* Sc2MgSe4 (No. 160): DFT-PBEsol computed band gap 0.6 eV; vs experimental value: Sc2MgSe4 (Fd-3m): band gap = 2.3 eV (powder, optical absorption)
* Rb3TaSeTe3 (No. 160), keeping the K3TaSeTe3 lattice: N12 computed band gap 1.4 eV
* NbAlN2 (P3m1): PBEsol+DMFT computed band gap 0.0 eV
* BaNiCuSi (No. 187): SCAN computed band gap 0.0 eV
* TiRu (No. 123): DFT-HSE06 computed band gap 0.0 eV; vs experimental value: TiRu (B2, Pm-3m): band gap = 0 eV (a metal, no gap)
* AgInSn (No. 26): HISS computed band gap 0.0 eV
* calcium dioxide (CaO2) (No. 15): DFT-r2SCAN computed band gap 3.6 eV
* wurtzite CdSe (P63mc), +1.12% shear strain between [1-100] and [0001]: rSCAN computed band gap 1.0 eV; vs experimental value: unstrained CdSe (wurtzite, P63mc): band gap = 1.75 eV (298 K)
* ordered Na0.75Li0.25CuS (No. 12): r2SCAN+D3(BJ) computed band gap 1.0 eV
* ordered NaMgP0.5As0.5 (No. 99): DSH computed band gap 2.3 eV
* TiOsTe (F-43m): DD-r2SCANH computed band gap 1.1 eV
* In2Al2PBi3 (No. 160): DFT-PBEsol computed band gap 0.0 eV
* CaNiRuGe2 (No. 119): HSEsol computed band gap 0.0 eV
* CsHO (No. 36), keeping the FrHO lattice: DD-r2SCANH computed band gap 7.3 eV
* sodium tellurate(VI) (Na2TeO4) (No. 121): DFT-HSE06 computed band gap 4.7 eV
* TaMoVCrC2 (No. 99), -2% [110] uniaxial strain: DFT-PBEsol computed band gap 0.0 eV
* Cd2SnPbGe2P2As2 (No. 1), -0.8% biaxial strain parallel to (100): DFT-r2SCAN computed band gap 0.0 eV
* Cu2HgBrCl2I (No. 1), +0.8% biaxial strain parallel to (001): optB88-vdW computed band gap 0.4 eV
* Sr2ZnCdO2Se2 (Cm), on the lattice of Sr2ZnCdO2Te2: DFT-HSE06 computed band gap 2.4 eV
* Ga3BNAs3 (No. 25): BLYP computed band gap 0.0 eV
* ordered Ga2Sb0.5As0.5Bi (No. 82): PBEsol+D3 computed band gap 0.0 eV
* Eu2O2Se (No. 164), uniaxially strained by -3% along [11-20], zero transverse strain: DFT-HSE06 (remark: doubtful) computed band gap 0.9 eV
* CaAg5In (No. 119): HSE12s computed band gap 0.0 eV
* ScPdPtSn (F-43m): DFT-r2SCAN computed band gap 0.0 eV
* Au2ZnSiSe2S2 (C2): DSH computed band gap 1.9 eV
* La4CuZn (P4/mmm): DFT-HSE06 computed band gap 0.0 eV
* elemental phosphorus (P) (No. 166): M06-HF computed band gap 7.3 eV; vs experimental value: P (orthorhombic black phosphorus (A17), Cmce): band gap = 0.35 eV
* Pt2InZn (Pmmm): DFT-HSE06 computed band gap 0.0 eV
* SrSbPO6 (No. 149), keeping the SrSbAsO6 lattice: DFT (LDA) computed band gap 2.8 eV
* germanium carbide (GeC) (No. 40): DFT-HSE06 computed band gap 0.0 eV
* RbICl (No. 8): DFT-PBEsol computed band gap 1.9 eV
* CeFe2Si2 (I4/mmm): LDA+U computed band gap 0.0 eV